Simulation summary

## CdMnCl4, sheet, -1% uniaxial strain in its plane, at right angles to a shortest lattice vector
PBE+U results
me*: 0.47 mₑ

## In6TeSe2S3 [Cm, #8], -3.6% uniaxial strain along [100], other dimensions held
PBE+D3(BJ) results
mean NN distance: 2.594 Å
minimum first-shell coordination distance d_min of S: 2.537 Å
longest S–neighbour distance in the first coordination sphere: 2.560 Å

## Rb3BrI2 [P-3m1, #164]
PBE results
Debye characteristic temperature from elastic data: 114.0 K

## Mo2SbS2 [P21/m, #11], -3% biaxial strain in the (001) plane, other dimensions held
PBEsol results
density of states within about 0.2 eV of the Fermi energy: 0.311 states/eV per atom
ΔE vs. the undeformed cell: 28.30 meV per atom
average of the two in-plane principal stresses (tension taken as positive): -8.552 GPa

## SnCoLa2O6 [P4/mmm, #123]
PET-OMat-S (machine-learned potential) results
remark: without LO-TO splitting
highest-frequency Γ mode without LO–TO splitting: 768 cm^-1

## hexagonal Li3Sb [P63/mmc]
PBE results
V/N: 19.8 Å^3/atom
expt.: volume 19.88 Å³/atom (diffraction)

## manganese monogermanide [P213, #198], -0.75% biaxial strain in the (001) plane
MACE-MPA-0 (machine-learned potential) results
V/N: 13.3 Å^3/atom

## rock-salt titanium nitride [Fm-3m, #225]
AM05 results
V/N: 9.3 Å^3/atom
expt.: volume 9.51 Å³/atom (diffraction)

## copper gallium telluride [C2/m, #12], on the lattice of CuInTe2
PBE results
mean NN distance: 2.828 Å
average distance from the Ga site to its 6 nearest neighbors: 3.023 Å

## AlInN2 [P3m1, #156], +0.5% uniaxial strain along [0001]
GW (G₀W₀@PBE) results
theoretical minimum direct band gap: 1.738 eV
expt.: Al0.5In0.5N (alloy, wurtzite, P63mc): optical gap 2.56 eV (film, sputtered on sapphire, degenerate n-type 10^20-10^21 cm-3, Burstein-Moss shifted)

## orthorhombic NiGe [Pnma], -2.25% uniaxial strain along [100]
r2SCAN results
density of states within about 0.2 eV of the Fermi energy: 0.310 states/eV per atom

## RbKH4N2 [Pm], +0.75% uniaxial strain along [100]
LDA results
V/N: 12.7 Å^3/atom

## In2YN3 [P-3m1, #164]
WC results
E_form: -0.51 eV atom⁻¹

## zinc germanium nitride [R3m, #160], on the lattice of ZnSiN2
PBE results
mean NN distance: 1.840 Å

## Sn2CuAgNi4 [R-3m, #166], +1.5% biaxial strain in the (10-10) plane
PBE results
density of states within about 0.2 eV of the Fermi energy: 0.578 states/eV per atom
ΔE vs. the undeformed cell: 2.752 meV per atom
average of the two in-plane principal stresses (tension taken as positive): 1.888 GPa

## Co2Hf [Fd-3m, #227], -0.5% biaxial strain in the (001) plane
PBEsol results
density of states within about 0.2 eV of the Fermi energy: 1.337 states/eV per atom
spin polarization P close to the Fermi level: -3.34 %
maximum local spin moment: 0.312 μ_B
ΔE vs. the undeformed cell: 0.797 meV per atom
average of the two in-plane principal stresses (tension taken as positive): -1.663 GPa

## bismuth sulfide, 2D slab, +3.6% biaxial strain in its plane
PBE+D3 results
electron affinity χ: 5.69 eV

## ZnMg5O6 [P31m, #157], at 15 GPa
PBEsol results
lowest optical-branch frequency at the BZ center (negative for an imaginary mode): 151.2 cm^-1
average ε∞: 3.161
long-wavelength refractive index n∞ averaged over polarisation directions: 1.778
refractive index difference ne − no: 0.028

## AlInPAs [R3m], +0.8% biaxial strain in the (11-20) plane
PBE results
hole effective mass (harmonic mean over directions): 0.165 mₑ
ΔE vs. the undeformed cell: 1.268 meV per atom
average of the two in-plane principal stresses (tension taken as positive): 1.028 GPa

## B3 zinc oxide
PBE+D3(BJ) results
V/N: 12.0 Å^3/atom
expt.: ZnO (P63mc): volume 11.80 Å³/atom (diffraction)

## ZnMn4O8 [C2/m, #12]
PBE results
theoretical bandgap: 0.00 eV

## Sn2BiLiO6 [P4/mmm, #123]
SevenNet-0+D3(BJ) (machine-learned potential) results
V/N: 13.2 Å^3/atom

## BaFe2S4 [P6322], +1% uniaxial strain along [11-20]
PBEsol results
V/N: 24.7 Å^3/atom

## zinc-blende GaP [F-43m], -1% uniaxial strain along [110]
LDA results
theoretical bandgap: 1.36 eV
expt.: GaP (F-43m): band gap 2.24 eV (p-type)

## scandium monogermanide [Cmcm, #63]
r2SCAN results
density of states within about 0.2 eV of the Fermi energy: 0.460 states/eV per atom
Fermi velocity averaged over the Fermi surface: 4.766 10⁵ m/s

## Mo3WTa3 [R3m, #160], -0.75% biaxial strain in the (0001) plane
EAM (force field) results
ΔE vs. the undeformed cell: 2.346 meV per atom
average of the two in-plane principal stresses (tension taken as positive): -3.035 GPa

## Ruddlesden-Popper ZrBa2O4 [I4/mmm, #139], -3% uniaxial strain along [110]
PBE results
ΔE vs. the undeformed cell: 7.785 meV per atom
uniaxial normal stress (compression negative): -4.785 GPa

## Hf2LaKSe6 [P4/mmm, #123]
BLYP results
remark: doubtful: the gap is so narrow that the bands may be inverted
me*: 0.24 mₑ

## ZrGeSi2O8 [C2/m, #12]
PBEsol results
theoretical minimum direct band gap: 2.988 eV

## Mn2ZnTe4 [Fd-3m, #227], -0.75% biaxial strain in the (111) plane
PBE results
density of states within about 0.4 eV of the Fermi energy: 0.487 states/eV per atom
spin polarization P close to the Fermi level: 38.28 %
maximum local spin moment: 3.667 μ_B
ΔE vs. the undeformed cell: 0.982 meV per atom
average of the two in-plane principal stresses (tension taken as positive): -0.626 GPa

## Ti3Hf [Imm2, #44], +2.4% uniaxial strain along [100]
vdW-DF2 results
V/N: 19.5 Å^3/atom

## PbCdS2O6 [Pm], +0.75% biaxial strain in the (001) plane
PBEsol results
me*: 1.11 mₑ